ScFeCo2C (space group P4/mmm), Ni substituting for Co, 1 in 12 by HSE06 hybrid DFT (remark: doubtful: it includes the strain energy of another functional's geometry) -> substitutional energy -0.51 eV
Be<sub>2</sub>CaP<sub>2</sub>(10-11) (space group P-3m1), thickness t = 8.7 Å by HSE06 hybrid DFT -> ionisation energy 4.23 eV
4H-SnS2 (space group P63mc), Te substituting for S (site 2 of 2), 1 in 16 by r2SCAN+D3(BJ) -> a 3.686 Å, unit-cell edge length c 12.16 Å, doped-site bond distance d<sub>avg</sub>, averaged over the 3 nearest neighbours 2.845 Å, per-atom volume change ΔV/V<sub>0</sub> 3.535 %
ordered TiW0.5Mo0.5Te4 (space group Pmm2), neutral vacancy on the tellurium sublattice (next to 1 Mo and 2 Ti), calculated in a cell of 24 atoms by r2SCAN meta-GGA -> electronic DOS in a window of about ±0.4 eV centered on the Fermi energy 0.501 states/eV per atom
Ti5Se4 (space group I4/m), Li substituting for Ti (12-fold site), 1 in 15 by r2SCAN meta-GGA -> substitutional energy 0.49 eV
ZnNi<sub>14</sub>Nb (space group P4/mmm), neutral Zn-on-Ni antisite (ZnNi) (site 3 of 5), periodic cell with 32 atoms by r2SCAN meta-GGA -> mean outward displacement of first-shell atoms from the defect site 0.029 Å, largest displacement of a host atom 0.039 Å
MnCrV<sub>4</sub> (space group P4/mmm) by MACE-MPA-0 (machine-learned potential) -> VRH shear modulus G 89.72 GPa, Young's modulus (Voigt–Reuss–Hill average) 237.9 GPa, elastic stiffness constant C<sub>11</sub> 403.6 GPa, elastic stiffness constant C<sub>12</sub> 150.6 GPa, elastic stiffness constant C<sub>13</sub> 144.2 GPa, elastic stiffness constant C<sub>33</sub> 368.7 GPa
Zn<sub>4</sub>Rh<sub>5</sub>Si (space group P4/mmm) by r2SCAN meta-GGA -> electronic DOS in a window of about ±0.2 eV centered on the Fermi energy 0.354 states/eV per atom
IrRu<sub>2</sub>Si<sub>3</sub>(110) (space group P4/mmm), thickness t = 10.4 Å by TM (remark: doubtful: it includes the strain energy of another functional's geometry) -> γ<sub>surf</sub> 1.42 J/m²
Pd5Ag (space group P4/mmm), (110) surface, 11.7 Å film by MS1 (remark: doubtful) -> electronic DOS in a window of about ±0.2 eV centered on the Fermi energy 1.439 states/eV per atom
ScLaC(010) (space group Pmmn), thickness t = 9.2 Å by r2SCAN meta-GGA -> work function Φ 2.67 eV
ZnSe (space group P42/mnm), (001) surface, 12.0 Å film by r2SCAN meta-GGA -> γ<sub>surf</sub> 0.43 J/m²; vs experiment: ZnSe (F-43m): surface energy 0.6 J/m² ((110) face, fracture energy, fracture experiments)
SnZrS<sub>2</sub>Se<sub>2</sub> (space group C2/m), atomically thin sheet, 2 layers thick by rVV10 (remark: doubtful: the gap is so narrow that the bands may be crossed or inverted) -> calculated band-gap energy 0.12 eV
D03 Fe<sub>3</sub>Ge by r2SCAN+rVV10 -> magnetic moment per atom 1.78 μ_B/atom; vs experiment: saturation moment per atom 1.323 μB (saturation magnetisation)
GaIn<sub>2</sub>Sc<sub>3</sub>N<sub>6</sub> (space group P-3m1), neutral vacant N site (VN) (next to 6 Sc), periodic cell with 36 atoms by r2SCAN meta-GGA -> mean outward displacement of first-shell atoms from the defect site 0.092 Å, largest displacement of a host atom 0.094 Å
Pd<sub>5</sub>Pt<sub>2</sub>Fe<sub>2</sub>(010) (space group C2/m), thickness t = 3.8 Å by HISS -> calculated band-gap energy 0.00 eV
CdZnS2 (space group F-43m), neutral S vacancy (next to 4 Cd), 32-atom cell, from the pure elements by PET-OMAD-S (machine-learned potential) -> formation energy 1.79 eV
Mg4IrPtSi2 (space group P-6m2), neutral Pt vacancy, 32-atom cell, from the pure elements by vdW-DF2 (remark: doubtful: it includes the strain energy of another functional's geometry) -> formation energy 3.56 eV
CuRhTi<sub>6</sub> (space group Fmmm), Ni-on-Cu substitution (NiCu), 1 out of 4 by HSEsol -> electronic DOS in a window of about ±0.4 eV centered on the Fermi energy 0.681 states/eV per atom
MoNa<sub>2</sub>F<sub>6</sub> (space group P-31m) by TM -> magnetic moment per atom 0.22 μ_B/atom
TiBaAs<sub>2</sub>O<sub>8</sub> (space group C2/m), neutral Ti-on-As antisite (TiAs), periodic cell with 36 atoms by r2SCAN meta-GGA -> total spin magnetic moment of the cell 1 μ_B, largest on-site spin moment 0.124 μ_B
Ga<sub>2</sub>InN<sub>2</sub>As (space group P3m1), neutral In-on-As antisite (InAs), periodic cell with 24 atoms by optB88-vdW -> electronic DOS in a window of about ±0.4 eV centered on the Fermi energy 0.089 states/eV per atom
AlRh<sub>5</sub>Ti<sub>4</sub> (space group P4/mmm) by DFT (PBEsol) -> mean atomic volume 14.2 Å³ per atom
Cu<sub>3</sub>Ge (copper germanide) (space group P6<sub>3</sub>/mmc), (0001) surface, thickness t = 12.5 Å by HSE06 hybrid DFT -> work function Φ 4.71 eV; vs experiment: Cu3Ge (Pmmn): work function 4.47 eV (epitaxial film on sapphire, average value, Kelvin probe force microscopy)
Cu<sub>3</sub>Zr(0001) (space group P6<sub>3</sub>/mmc), thickness t = 8.4 Å by HISS (remark: doubtful: it includes the strain energy of another functional's geometry) -> γ<sub>surf</sub> 1.78 J/m²
BiScTe3 (space group R3m), sheet, 1 layer by rev-vdW-DF2 -> E<sub>f</sub> -0.28 eV atom⁻¹
Al<sub>4</sub>SrBa (space group F-43m), K-on-Sr substitution (KSr), 1 out of 4 by DFT (PBEsol) -> electronic DOS in a window of about ±0.4 eV centered on the Fermi energy 0.520 states/eV per atom
ScTa2Ru (space group Immm) by r2SCAN+SOC -> electronic DOS in a window of about ±0.2 eV centered on the Fermi energy 0.740 states/eV per atom, mean Fermi speed 3.708 10⁵ m/s
Mg2SeTe (space group R3m), neutral Se interstitial, 52-atom cell by HISS+SOC -> calculated maximum gap around the Fermi energy 2.776 eV, calculated ε(lowest unoccupied) − ε(highest occupied) 2.776 eV
SnTi<sub>3</sub>Zr<sub>4</sub>O<sub>16</sub> (space group Pmm2) by HSE06 hybrid DFT (remark: doubtful: the cell and its end members may not have kept one structure) -> ΔH<sub>mix</sub> relative to ZrTiO<sub>4</sub> (Pmma) and ZrSnO<sub>4</sub> (Pmma) 3.100 meV atom⁻¹
Ag<sub>2</sub>K<sub>2</sub>GeSe<sub>4</sub>(010) (space group Fddd), thickness t = 10.2 Å by rSCAN (remark: doubtful: it includes the strain energy of another functional's geometry) -> γ<sub>surf</sub> 0.25 J/m²
Hf<sub>6</sub>C<sub>3</sub>O<sub>2</sub> (space group C2/m) by HSE06 hybrid DFT -> E<sub>f</sub> -1.57 eV atom⁻¹